PBEsol run on ZnHg2MgCd2S6 [Cm], ε_biax = -3% in the (001) plane (remark: without LO-TO splitting) finished: highest zone-center phonon frequency = 374 cm-1
r²SCAN run on NbTaAu2Ag4S8 [P-4m2], ε_biax = -1% in the (001) plane finished: energy relative to the unstrained cell = 1.046 meV/atom, mean in-plane stress, positive in tension = -0.630 GPa
r²SCAN run on ordered ScSe0.5S0.5 [P63/mmc] finished: resistivity from phonons at 300 K (in the basal plane) = 33.76 μΩ cm, resistivity from phonons at 300 K (along c) = 97.03 μΩ cm, electron-phonon coupling constant λ = 0.215, electrons' mean free path at 300 K = 7.732 nm
optB88-vdW run on Sn2ZrS4Se2 [P3m1] finished: computed band gap = 0.6 eV
r²SCAN run on delafossite CoPdO2 [R-3m] (remark: doubtful: two programs disagree under PBEsol) finished: Drude plasma energy (along c) = 0.266 eV, resistivity times mean free path, ρλ (along c) = 4640 10⁻¹⁶ Ω m²; vs experiment: plasma energy 0.285 eV (along c, at room temperature, from a fit to reflectance spectra, on a single crystal)
PET-OMAD-S+D3(BJ) (machine-learned potential) run on Zn2CdMgS4 [I-42m], [110] axis strained uniaxially by +0.75% finished: volume = 21 Å³/atom
vdW-DF3-opt1 run on ordered Mg0.25Zn0.75O [Pm] finished: volume = 12 Å³/atom
rigid-ion Morse (force field) run on SnSc2MgO6 [R3] finished: volume = 12 Å³/atom
optB88-vdW run on ordered SnSe0.75Te0.25 [R-3m], ε_biax = +1.5% in the (0001) plane (remark: without LO-TO splitting) finished: highest zone-center phonon frequency = 144 cm-1
WC run on GaSb6P2As5 [R3m] finished: computed band gap = 0.0 eV
PBEsol+DMFT run on TiCu2P2 [P-3m1] finished: largest lasting moment of a d shell in the paramagnet = 0.115 μB, largest instantaneous moment of a d shell = 1.583 μB, mass enhancement of the quasiparticles = 1.135
r²SCAN run on Li2RbCsSe2 [P4mm] finished: hole mass (harmonic mean over directions) = 0.986 m_e
GW (G0W0@r2SCAN) run on Al4GaInN6 [P3m1] finished: computed band gap = 2.7 eV
r²SCAN run on Mo2V5 [I4/mmm], under 2.5 GPa finished: lowest optical phonon at the zone centre (negative if imaginary) = 26.40 cm⁻¹
HSE06 run on InBa2O3Br [P4/nmm], ε_biax = +2% in the (001) plane finished: computed band gap = 3.2 eV
r²SCAN run on gallium monosulfide (GaS) [Pnnm], +2% strain along the [100] axis, no transverse cell relaxation finished: lowest optical phonon at the zone centre (negative if imaginary) = 68.72 cm⁻¹, mean electronic relative permittivity = 6.315, long-wavelength refractive index (mean over directions) = 2.513; vs experiment: unstrained GaS (P63/mmc): refractive index 2.715 (at 633 nm); unstrained GaS (hexagonal, P63/mmc): electronic permittivity 6.7 (in the basal plane)
rev-vdW-DF2 run on PtHfGe [Pnma] finished: volume = 17 Å³/atom
PBEsol run on Zn6AuPdIr4 [I4/mmm], [001] axis strained uniaxially by -1% finished: density of states within about 0.4 eV of the Fermi level = 0.492 states/eV per atom, energy relative to the unstrained cell = 0.544 meV/atom, uniaxial stress, positive in tension = -1.408 GPa
PBEsol run on YZnSn2 [P4/nmm] finished: volume = 22 Å³/atom
HSE06+BSE run on GaAlN2 [R-3m], at 9 GPa finished: refractive index at 589 nm with excitons = 2.401
HSE06 run on A15 SnV3 [Pm-3n], ε_biax = +1% in the (001) plane finished: volume = 15 Å³/atom; vs experiment: unstrained SnV3 (Pm-3n): volume 14.99 Å³/atom (diffraction)
optB88-vdW run on GaZn2LiS4 [I-42m], under 5 GPa finished: volume = 19 Å³/atom
r²SCAN run on BaCaSn [P4/nmm] finished: volume = 39 Å³/atom
PBEsol run on CaNaAs [F-43m] finished: formation energy = -0.8 eV/atom